Q: What does M06-SX give for CaSrCs2I2Br4 (space group #139)?
A: The theoretical electronic band gap is 5.20 eV.

Q: What does DFT-HSE06 give for RbHS (space group #63) (lattice fixed to that of KHS)?
A: The theoretical electronic band gap is 4.45 eV.

Task: estimate the r2SCAN+rVV10 result for D03 GaFe3 (space group #225).
Answer: density of states within about 0.2 eV of the Fermi energy 0.944 states/eV per atom, ⟨v_F⟩ 2.925 10⁵ m/s, spin polarization P close to the Fermi level -65.18 % and largest on-site spin moment 2.702 μ_B
When it is measured, the ordered moment is 1.7 μB (for Fe).

Task: estimate the vdW-DF3-opt2 result for WVNbTi (space group #216) (+1.5% isotropic strain within the (001) plane) (remark: without LO-TO splitting).
Answer: maximum zone-center phonon frequency (no LO-TO splitting) 234 cm-1

Task: estimate the DFT-HSE06 result for Cu2GeSTeSe (space group #4).
Answer: theoretical electronic band gap 0.83 eV

Q: What does rSCAN give for Na2AsF5 (space group #107)?
A: The theoretical electronic band gap is 5.64 eV.

Q: What does WC give for AlCoMnTa (space group #216) (pressurized to 4.5 GPa) (remark: doubtful: the gap is so narrow that the bands may be crossed or inverted)?
A: The theoretical E_g (direct) is 0.137 eV.

Q: What does HSE06+D3(BJ) give for ScBiSb2Se2Te4 (space group Pm) (+1% biaxial strain in the (010) plane)?
A: The theoretical electronic band gap is 1.02 eV.

Q: What does PET-OMAD-S+D3(BJ) (machine-learned potential) give for Y2GaInN4 (space group #160) (uniaxially strained by +2.4% along [11-20])?
A: The volume is 15.4 A^3/atom.

Q: What does DFT-HSE06 give for B1 ScN (uniaxially strained by +3% along [111])?
A: The lowest zone-center optical phonon frequency (negative if imaginary) is 287.3 cm-1.

Task: estimate the MACE-MPA-0 (machine-learned potential) result for Nb2NaLiO6 (space group #25) (remark: without LO-TO splitting).
Answer: maximum zone-center phonon frequency (no LO-TO splitting) 836 cm-1

Task: estimate the DFT-r2SCAN result for WAu5 (space group R32) (remark: doubtful: the cells may be in different spin or electronic states, so their differences needn't come from the stated change).
Answer: ρ × λ parallel to the c axis 11.09 10⁻¹⁶ Ω m²

Q: What does LDA (VWN) give for Co3Ge (space group #221)?
A: The net magnetic moment μ is 0.74 μ_B/atom.

Q: What does DFT-HSE06 give for InGa2N3 (space group Imm2) (-1% biaxial strain in the (100) plane)?
A: The theoretical E_g (direct) is 2.020 eV.

Task: estimate the DFT-r2SCAN result for La2N (space group #123).
Answer: ab-plane electron-phonon resistivity at room temperature 50.13 μΩ cm, e-ph resistivity at room temperature (I ∥ c) 75.32 μΩ cm, total EPC strength λ 1.119 and electron MFP at room temperature 2.256 nm

Task: estimate the DFT (LDA) result for PbCdSn2Te4 (space group Pmmm).
Answer: theoretical electronic band gap 0.00 eV

Q: What does DFT-HSE06 give for SrRhAs (space group P63/mmc)?
A: The density of states within about 0.2 eV of the Fermi energy is 0.768 states/eV per atom.

Task: estimate the r2SCAN+D3(BJ) result for TiHf2Se3Te3 (space group #156).
Answer: volume 26.9 A^3/atom

Task: estimate the DFT-HSE06 result for Cd2MgS3 (space group #71) (strained +1.5% in shear between [010] and [001]).
Answer: theoretical electronic band gap 1.64 eV

Q: What does HSE06+D3 give for In2IClBr4 (space group P1)?
A: The theoretical electronic band gap is 3.45 eV.

Task: estimate the DFT-r2SCAN result for tetragonal double perovskite WCdSr2O6 (space group #87) (pressurized to 6 GPa).
Answer: cell parameter a 5.631 angstrom, lattice parameter c 8.259 angstrom, density ρ 7.196 g cm⁻³, average nearest-neighbor distance ⟨d_NN⟩ 2.063 angstrom and average Sr-site bond length (12 nearest neighbors) 2.872 angstrom

Q: What does SOGGA11 give for Al4InN2As3 (space group #160)?
A: The enthalpy of formation is -0.39 eV per atom.

Task: estimate the DFT-HSE06 result for Cd2ZnSe3 (space group Cc).
Answer: volume 26.9 A^3/atom

Q: What does DFT-r2SCAN give for MgBiO3 (space group R3)?
A: The cell parameter a is 5.542 angstrom, the lattice parameter c is 14.22 angstrom, the density ρ is 7.411 g cm⁻³ and the average nearest-neighbor distance ⟨d_NN⟩ is 2.101 angstrom.